Simulation summary

According to hybrid DFT (HSE06), samarium iron molybdenum oxide (Sm2FeMoO6) in P21/c, monoclinic (remark: 4f levels left out) has a computed band gap of 1.36 eV.
According to hybrid DFT (HSE06), sodium platinum oxide (Na2PtO3) in Fddd, orthorhombic has a computed band gap of 3.28 eV.
At the hybrid DFT (HSE06) level, InIrS in Pmn21 shows a computed band gap of 1.05 eV.
At the the RPA on formation and cohesion (on PBEsol's orbitals) level, B20 SnRh (remark: from white Sn) shows a formation energy by the RPA of -0.54 eV per atom.
According to DFT (r2SCAN), lutetium indium hafnium oxide (Lu2In2Hf3O12) in P-1, triclinic has a magnetic moment of 0.00 μB per atom.
At the r²SCAN+rVV10 level, Sr2CaBr6 in Pnma shows a magnetic moment of 0.00 μB per atom.
According to DFT (PBE), sodium strontium arsenide (NaSrAs) in P4/nmm, tetragonal has a volume of 27.9 Å³ per atom. Experimentally, NaSrAs (P-62m) has a volume of 27.04 Å³/atom (diffraction).
At the DFT (r2SCAN) level, cesium silver antimonide (CsAg2Sb2) in P4/mmm, tetragonal shows a formation energy of -0.23 eV per atom.